[HSE06] NaYAs2O7 in C2: calculated direct band gap = 5.883 eV
[HSE06] hexagonal francium scandium telluride FrScTe2 in P63/mmc: calculated direct band gap = 1.970 eV, direction-averaged hole mass m_h (harmonic mean) = 0.370 m0, isotropic shear modulus μ (Hill approximation) = 17.99 GPa, Young's modulus (Voigt–Reuss–Hill average) = 45.18 GPa, second-order elastic constant C11 = 51.57 GPa, second-order elastic constant C12 = 18.92 GPa
[DD-RSH-CAM] Cs2NaInH6 in Fm-3m: calculated direct band gap = 3.763 eV
[B3LYP] orthorhombic indium aluminum antimonide In2AlSb3 in Imm2: calculated direct band gap = 1.028 eV
[HSE06] tetragonal magnesium bismuth oxide MgBi2O6 in P42/mnm: calculated direct band gap = 1.041 eV [experiment: optical gap 1.8 eV (at an unstated temperature, on a degenerate n-type polycrystal)]
[GLLB-SC] trigonal indium aluminum nitride InAl2N3 in P-3m1, 1.5 GPa: calculated direct band gap = 4.465 eV
[HSE06] orthorhombic ordered Mg0.75Cd0.25O in Pmmm: calculated direct band gap = 4.239 eV
[HSE06+D3] Ga2TeSe in P-6m2, +1.2% uniaxial strain along [11-20]: calculated direct band gap = 0.891 eV, strain energy per atom = 0.858 meV atom⁻¹, axial stress under uniaxial loading (tensile positive) = 0.926 GPa [experiment: GaTe0.5Se0.5 (alloy, monoclinic, C2/m): band gap 1.8 eV (nanostructure, photoluminescence)]
[evGW0@PBEsol] hexagonal zinc telluride in P63mc: calculated direct band gap = 2.342 eV [experiment: ZnTe (P63mc): band gap 2.3 eV (nanostructure, micro-photoluminescence of single nanowires at room temperature)]
[optPBE-vdW] rhombohedral Ti2Ge5C7 in R3m, (0001) in-plane biaxial strain of +2.4%: calculated direct band gap = 1.645 eV
[HSE06] orthorhombic In5GaP4Sb2 in C222, +1% uniaxial deformation along [010], cell otherwise fixed: calculated direct band gap = 0.596 eV, strain energy per atom = 0.767 meV atom⁻¹, axial stress under uniaxial loading (tensile positive) = 0.886 GPa
[HSE06] trigonal MgSc2GeO6 in P-3m1, (0001) in-plane biaxial strain of -0.8%: calculated direct band gap = 1.030 eV
[PBEsol+U] rhombohedral ordered Cd0.25Zn0.75S in R3m, 6 GPa: calculated direct band gap = 1.738 eV [experiment: Cd0.25Zn0.75S (alloy, P63mc): band gap 3.2 eV (film, optical absorption)]
[HSE06+D3] O1-NiO2 in P-3m1: calculated direct band gap = 2.839 eV
[PBEsol] rhombohedral Li3MoO3F3 in R3, (0001) in-plane biaxial strain of -1%: calculated direct band gap = 4.213 eV
[r²SCAN] Y2Ag2Se3S in Cm, at 6 GPa: calculated direct band gap = 1.814 eV